GaS (gallium monosulfide) in R-3m by PBE+D3(BJ) => calculated band gap 1.52 eV [experiment: GaS (3-layer polytype, R-3m): band gap = 2.55 eV (film, room-temperature photoluminescence)]
MgZnO2 in P3m1, at 6 GPa by SevenNet-l3i5 (machine-learned potential) => atomic volume 11.8 Å^3/atom
AlScO3 in Pnma by rigid-ion Morse (force field) => atomic volume 10.3 Å^3/atom [experiment: volume = 9.30 Å³/atom (diffraction)]
LuYAl2O6 in Pmma, Pmma order with 33% unlike pairs by r2SCAN => atomic volume 10.0 Å^3/atom
LiSbOSe in R3m, on the lattice of LiSbOS by PBEsol => CBM effective mass 0.38 m_e
RuCo2Si6 in Immm by PBEsol (remark: doubtful: it includes the strain energy of another functional's geometry) => formation enthalpy -0.48 eV/atom
AuInTeSe in R3m, fixed AuBiTeSe cell by revPBE => density of states N(E) averaged over approximately EF ± 0.2 eV 0.702 states/eV per atom, average band velocity magnitude at EF 5.222 10⁵ m/s
FeNiB2 in P2_1/m, uniaxial [100] strain of -0.75% by MACE-MPA-0 (machine-learned potential) => E_strained − E_unstrained 0.475 meV/atom, uniaxial normal stress (compression negative) -2.605 GPa
ZnSiO3 (zinc metasilicate) in Imm2, initially of Imm2 symmetry by PBE0@PBE => calculated Eg (direct) 5.273 eV
zinc blende magnesium telluride by PBEsol (remark: doubtful) => atomic volume 33.4 Å^3/atom [experiment: MgTe (P63mc): volume = 33.00 Å³/atom (diffraction)]
La2ZnNbO6 in P4/mmm by PBE => density of states N(E) averaged over approximately EF ± 0.2 eV 0.388 states/eV per atom
ordered In0.5Ga0.5Sb in P3m1, (0001) plane strained biaxially by +1% by PBEsol => length of lattice vector a 4.499 Å, unit-cell edge length c 7.317 Å, D_calc 5.542 g/cm³, average nearest-neighbour interatomic distance 2.709 Å, shortest bond length from In to its first coordination sphere 2.791 Å, longest In bond length in the first coordination shell 2.826 Å